| crystal | space group | case | method | remark | result | experiment |
|---|---|---|---|---|---|---|
| digallium pentatelluride | I4/m, #87 | - | HISS | - | theoretical widest gap near the Fermi level 1.772 eV; theoretical gap between filled and empty levels 1.772 eV | Ga2Te5 (I4/m): smallest direct gap = 1.36 eV (film, optical absorption corrected for scattering) |
| BaSrTiS4 | P21/m | Ag substituting for Sr, 1 in 4 | r2SCAN meta-GGA | - | net spin moment of the cell 0.996 μB; largest spin moment on one atom 0.205 μB | - |
| Rh5Pt4 | I4/mmm | (001) surface, 5.8 Å film | r2SCAN meta-GGA | - | surface energy 2.34 J/m2 | - |
| Na2MnGeO4 | Pc, #7 | - | DFT (PBEsol) | - | largest spin moment on one atom 4.026 μB | - |
| EuCrO3 | Pnma, #62 | (100) face, 8.1 Å slab | r2SCAN meta-GGA | not the ground state | theoretical band gap 0.00 eV | - |
| orthorhombic platinum silicide | - | (001) face, 11.8 Å slab | r2SCAN meta-GGA | - | surface energy 1.60 J/m2 | - |
| Sr4MoAlO8 | Cmmm | - | r2SCAN+D3(BJ) | doubtful: differences from other cells or methods may come from unequal k-meshes, smearings or other settings | largest spin moment on one atom 0.588 μB | - |
| Ru2CoCuAl2 | P4/mmm, #123 | (110) face, 6.1 Å slab | DFT (PBEsol) | - | mean distance to the nearest neighbour 2.478 Å; distance between the film's outermost nuclei 4.289 Å; shortest distance between two atoms 2.414 Å | - |
| K2Na2OBr2 | I4/mmm, #139 | - | DFT-LDA | doubtful | hole mass (harmonic mean over directions) 1.194 m_e | - |
| CaLaIr | Pnma, #62 | - | DFT (PBEsol) | - | density of states within about 0.4 eV of the Fermi level 0.623 states/eV per atom | - |
| Ba2SrCa | F-43m, #216 | - | PET-MAD-S 1.6 (machine-learned potential) | - | energy of formation 0.01 eV/atom | - |
| Pt3Ag2 | - | (0001)-oriented slab, ca. 12 Å thick | HSE12s | doubtful | work function 5.84 eV | - |
| YCoBN | P4/nmm | neutral Y interstitial, 32-atom cell, from the pure elements | AM05 | doubtful: it includes the strain energy of another functional's geometry | defect formation energy 7.93 eV | - |
| Hf3Zr2Ti2N7 | C2/m, #12 | (001) face, 13.9 Å slab | rev-vdW-DF2 | - | density of states within about 0.2 eV of the Fermi level 0.433 states/eV per atom | - |
| InSb2Se | R3m, #160 | - | r2SCAN+D3(BJ) | - | volume 28.6 Å³/atom | - |
| Pt4Cu3Al3 | P3m1, #156 | (11-20) face, 8.3 Å slab | WC | - | work function 4.57 eV | - |
| Al5PSb4 | Imm2, #44 | - | SCAN | doubtful: it includes the strain energy of another functional's geometry | energy of formation -0.28 eV/atom | - |
| Na3Ca3InP4 | P6_3mc, #186 | neutral phosphorus vacancy (VP) (4-fold site), cell size N_atoms = 44 | DFT (PBEsol) | doubtful: the moment doesn't fit the electron count, so bands are partly filled on this k-mesh | net spin moment of the cell 0.535 μB; largest spin moment on one atom 0.019 μB | - |
| GeSi11 | P31m, #157 | neutral lithium interstitial (Li(i)), Si-rich environment, 36 atoms per supercell | r2SCAN meta-GGA | - | defect formation energy 0.31 eV | - |
| φ-AgIn2 | I4/mcm, #140 | cadmium incorporated on the silver sublattice (CdAg), 1 out of 8 | HSE06 hybrid DFT | - | substitution energy 0.28 eV | - |
| Rb2LiIrH6 | P-3m1, #164 | (11-20) face, 11.8 Å slab | DFT-LDA | - | electron affinity 1.53 eV | - |
| Zn2Al3 | P-3m1, #164 | - | PET-OMAD-S (machine-learned potential) | - | volume 15.6 Å³/atom | - |
| β-Ti3Au | Pm-3n | Mn substituting for Ti, 1 in 24 | DFT (PBEsol) | - | substitution energy 0.33 eV | - |
| Sc3Zr5N8 | R-3m, #166 | - | DFT (PBEsol) | - | density of states within about 0.4 eV of the Fermi level 0.267 states/eV per atom | - |